Simulation summary

[r2SCAN meta-GGA] tetragonal InMg4 in I4/m: mean atomic volume = 22.5 Å3/atom
[r2SCAN meta-GGA] hcp gadolinium: mean atomic volume = 33.9 Å3/atom; vs observed: volume 33.10 Å³/atom (diffraction)
[r2SCAN meta-GGA] orthorhombic AsSbSe3 in Pnma: mean atomic volume = 26.9 Å3/atom
[r2SCAN meta-GGA] TmIrO4 in P2/c: mean atomic volume = 12.1 Å3/atom